DFT results

Formula  Symmetry  Case  lab value  Theory  Remark  Result
Bi2S2Te  I4/mmm, tetragonal  -  -  SevenNet-0 (machine-learned potential)  doubtful: the cell is unstable against strain in DFT  second-order elastic constant C11 63.04 GPa; second-order elastic constant C12 56.63 GPa; second-order elastic constant C13 35.89 GPa; second-order elastic constant C33 85.87 GPa; second-order elastic constant C44 -3.86 GPa
Li5NBr2  Immm, orthorhombic  -  -  PBEsol+D3(BJ)  doubtful  orientationally averaged effective hole mass (harmonic average) 4.073 m_0
rhombohedral graphite (C)  R-3m  -1.2% uniaxial strain along [1-100]  -  rev-vdW-DF2  doubtful: the cells may differ in a second way, such as a distortion that only some of them made, so their differences needn't come from the stated change  average Poisson strain 0.123 %
Ni6AgCu  C2/m  -  -  SevenNet-0 (machine-learned potential)  -  ΔEf 0.1 eV per atom
CoNiP  P4/nmm  +3% biaxial strain in the (100) plane  -  r2SCAN  -  lattice constant c 5.843 angstrom; theoretical density 7.519 g/cm3; avg. NN distance rNN 2.169 angstrom; shortest center-to-vertex distance in the Ni coordination polyhedron 2.246 angstrom; maximum first-shell Ni–neighbour separation r_max 2.372 angstrom; (100) out-of-plane strain -3.211 %
Al2Ca  R-3m, rhombohedral  -  -  r2SCAN  -  calculated Eg 0.0 eV
C24H16  P21, monoclinic  P = 4 GPa  C24H16 (P21): optical gap = 2.21 eV (film, UV-vis absorption onset)  r²SCAN+D3(BJ)  -  calculated Eg 0.6 eV
C6H14Cl4CoP2  P21/c, monoclinic  -  -  rVV10  -  total magnetic moment per atom 0.1 μB/atom